First-principles data

Task: estimate the OFR2 result for Mg6SnAl in P4/mmm.
Answer: atomic volume 20.9 A^3/atom

Q: What does DFT-r2SCAN give for A-type yttrium oxide (-3.6% [1-100] uniaxial strain)?
A: The atomic volume is 13.5 A^3/atom.
Experiment gives unstrained Y2O3 (Ia-3) a volume of 15.07 Å³/atom (298 K, diffraction).

Q: What does DFT-r2SCAN give for TaV₅Nb in #2 (at a pressure of 10 GPa)?
A: The atomic volume is 14.0 A^3/atom.

Task: estimate the rev-vdW-DF2 result for gold(III) chloride in #14 (-1% [100] uniaxial strain).
Answer: atomic volume 26.2 A^3/atom
Experimentally, unstrained AuCl3 (P21/c) has a volume of 26.81 Å³/atom (diffraction).

Q: What does DFT-HSE06 give for KClF6 in R-3m?
A: The atomic volume is 15.8 A^3/atom.

Q: What does DFT-r2SCAN give for strontium aluminum niobate in #225?
A: The atomic volume is 11.8 A^3/atom.

Q: What does DFT-HSE06 give for Ta₇CrAu₄ in #107?
A: The atomic volume is 17.2 A^3/atom.

Task: estimate the DFT-r2SCAN result for Ni₅Si in #189 (+0.75% [11-20] uniaxial strain).
Answer: atomic volume 10.4 A^3/atom

Task: estimate the MACE-MPA-0 (machine-learned potential) result for Mg6S3Se2Te in R3m.
Answer: atomic volume 26.4 A^3/atom

Task: estimate the PET-OMat-S (machine-learned potential) result for Ag₂CdSnSe₄ in #39.
Answer: atomic volume 29.4 A^3/atom

Task: estimate the DFT-PBEsol result for Na2AlH5 in P4/mmm.
Answer: atomic volume 12.0 A^3/atom

Task: estimate the DFT-PBEsol result for Cu₂In₃Si₂ in #12.
Answer: atomic volume 18.3 A^3/atom